In experiments on unstrained CuAlO2 (P63/mmc), the volume is 9.99 Å³/atom (diffraction). DFT (PBEsol) gives 2H-CuAlO₂ ((10-10)-plane biaxial strain: -0.8%) a volume of 9.8 Å³/atom.

DFT (r2SCAN) gives orthorhombic AlNiCu (Imma, No. 74) a volume of 12.3 Å³/atom.